Simulation summary

Crystal	experimental value	Theory	Atomic volume [Å³ per atom]
orthorhombic Sc2W3O12	volume = 18.15 Å³/atom (350 K, diffraction)	r²SCAN+rVV10	17.9